Simulation summary

Ni₂Si, (100) slab, roughly 8 Å in thickness, outermost Ni sites occupied by Pd by HSE06 → calculated Eg 0.00 eV
Li2MgIn (Fm-3m), (110) surface, 7.0 Å film by rMS-RPBEl → calculated Eg 0.00 eV
AuBiTe, (001) slab, about 10 Å thick, orientation given in the ordered crystal's axes, with antimony in place of the outermost bismuth by PBEsol → calculated Eg 0.00 eV
layered perovskite Sr2RuO4 (I4/mmm), (001) surface, 12.7 Å film by HSE06 → calculated Eg 0.00 eV
CuSn₄ (Ccce) by r2SCAN-L → calculated Eg 0.00 eV
MgPt2In (I4/mmm), (100) surface, 8.3 Å film by r2SCAN → calculated Eg 0.00 eV
PbGe₂F₆(0 1 0) surface (C2/m), 6.9 Å slab by HSE06 (remark: doubtful: the cells may differ in a second way, such as a distortion that only some of them made, so their differences needn't come from the stated change) → calculated Eg 5.67 eV
Rb2MoWBr12 (R-3m) by HSE06 → calculated Eg 0.64 eV
ScNiSn(10-10) surface (P-62m), 12.3 Å slab by HSE06 → calculated Eg 0.00 eV
HgZnSe₂(0 1 0) surface (Cm), 10.3 Å slab by HSE06 → calculated Eg 1.70 eV
vacancy-ordered double perovskite Cs₂TeCl₆(1 1 1) surface, 6.0 Å slab by optB88-vdW → calculated Eg 2.81 eV; vs measured: bulk Cs2TeCl6 (Fm-3m): optical gap 2.51 eV (powder, optical absorption edge)
TaCrAlC(10-10) surface (P6₃mc), 10.3 Å slab by HSE06 → calculated Eg 0.00 eV
Li₄BaAs₂ (R-3m) by GW (G0W0 from PBEsol) → calculated Eg 1.17 eV
NbSeSI₂ (P-1), two-dimensional structure, layer count 1 by HSE06+D3 → calculated Eg 2.38 eV
Pd₃AuSn, (001) slab, about 9 Å thick, orientation given in the ordered crystal's axes, with indium in place of the outermost tin by r2SCAN → calculated Eg 0.00 eV
IrPt₃Sb₈(0001) surface (R-3), 3.7 Å slab by HSE06 → calculated Eg 0.00 eV
TiNiSi (P-62m) by HISS → calculated Eg 0.00 eV
YAuGe (Cmc2₁) by HSE06 → calculated Eg 0.00 eV; vs measured: YAuGe (P63mc): band gap 0 eV (a metal, no gap)
YbHg2, (11-20) film, about 10 Å thick by r2SCAN (remark: 4f levels left out) → calculated Eg 0.00 eV
In₅GaP₄Sb₂ (Cm) by GW (G0W0 from r2SCAN) → calculated Eg 0.48 eV
Nb₂Sn₃(0 1 0) surface (Cmce), 10.1 Å slab by HSE06 → calculated Eg 0.00 eV
SrNi₂F₆ (C2/m) by DD-RSH-CAM → calculated Eg 11.03 eV
Sc₁₀Sb₅As₃Se₂ (Pm) by HISS → calculated Eg 0.00 eV
FePb (P6/mmm) by r2SCAN → calculated Eg 0.00 eV